Crystal	Space group	Case	Theory	Remark	Net moment [μB/atom]	expt.
tetragonal rutile VO2(100) slab	-	4.6 Å thick film	DFT (LDA)	-	0.33	-
CoCu2	C2/m	(100) surface, 6.1 Å film	DFT-PBEsol	-	0.51	-
orthorhombic NiCoB(010) slab	Ima2, #46	9.8 Å thick film	DFT-PBEsol	doubtful	0.16	-
tetragonal Al2PtCo(110) slab	P4/mmm, #123	6.4 Å thick film	DFT (r2SCAN)	-	0.21	-
hexagonal PdCo(11-20) slab	P-6m2, #187	7.9 Å thick film	DFT-PBEsol	-	1.15	-
orthorhombic NiCo2FeB2(110) slab	Fmm2, #42	3.6 Å thick film	DFT-PBEsol	-	0.87	-
TiSi	-	(010)-oriented film, thickness ~8 Å, Mo replacing the outermost Ti atoms	DFT (LDA)	-	0.00	-
L12 Fe3Pt	Pm-3m	(111) surface, 4.3 Å film	DFT-PBE	-	2.31	-
IrCo3Ni2	P-3m1	(10-10) surface, 8.8 Å film	DFT-PBEsol	-	1.12	-
PtMnSeS3	-	2D form	DFT (LDA)	-	0.50	-
spinel Cr2CdS4	-	-	DFT-PBE	-	0.86	net moment 0.857 μB/atom (at 2 K, by SQUID magnetometry, on a single crystal)
ScN	-	(001) film, about 14 Å thick, with Ti for the outermost Sc	WC	-	0.00	-
VNbO4	I-4m2	(100) surface, 3.9 Å film	LDA+U	-	0.33	-
triclinic NbTaHfTiO8	P-1, #2	-	DFT-PBE	-	0.15	-
orthorhombic Ir2CaSrO6	Amm2, #38	-	LAK	-	0.20	-
rhombohedral Co12IrFe	R-3, #148	-	WC	-	1.57	-
monoclinic Ag2NiPt6Fe3	C2/m, #12	-	DFT-PBE	-	1.05	-
Fe3Si	Fm-3m	(110) surface, 4.0 Å film	DFT (r2SCAN)	-	1.96	-
monoclinic Ni8PdPtFe2	Pm, #6	-	revPBE	-	0.97	-
FeCoPd	I4mm	(100) surface, 7.2 Å film	DFT-PBE	-	1.74	-
PtNi2	P-3m1	(10-11) surface, 8.5 Å film	DFT-PBE	-	0.58	-
Al2MnCu	P4/mmm	-	DFT-PBE	-	0.56	-
Cu3Au-type Ni3Mn(111) slab	-	8.2 Å thick film	RPBE	-	1.35	-
VPd3Ni2Ge3	Amm2	-	DFT-PBEsol	-	0.15	-